Simulation summary

When TlGa(SeO4)2 in P321 is calculated with r²SCAN+rVV10, the cell volume per atom is 15 Å^3/atom.
Experimentally, Sr2TiO4 (I4/mmm) has a volume of 13.58 Å³/atom (diffraction). When Ruddlesden-Popper Sr2TiO4 in I4/mmm is calculated with r²SCAN, at 300 K with vibrations, the phonon-corrected volume V at 300 K from the r2SCAN meta-GGA is 13.78 Å^3/atom.
Experimentally, B4C (B4C type, R-3m) has a thermal conductivity of 27 W/(m K). Experimentally, B4C (R-3m) has a thermal conductivity of 29 W/(m K) (ceramic, hot pressed). When B4C in Cm is calculated with HSE06, the a-axis lattice thermal conductivity at 300 K (BTE, HSE06) is 168.12 W/mK, the lattice contribution to the thermal conductivity along b at 300 K (Boltzmann transport, HSE06 hybrid functional) is 173.60 W/mK, the HSE06 lattice thermal conductivity κ_lat in the c direction at 300 K from the phonon Boltzmann equation is 171.92 W/mK, the HSE06 BTE mean free path Λ50 at 50% thermal conductivity accumulation at 300 K is 458.4 nm, the isotopically pure mean κL at 300 K (HSE06, BTE) is 201.89 W/mK and the four-phonon scattering rate normalized to the total rate for heat-carrying phonons at 300 K (BTE at the HSE06 level) is 0.9 %.
We ran r²SCAN on orthorhombic CaO3 in Aea2 and found that its ΔHf is -1.5 eV per atom.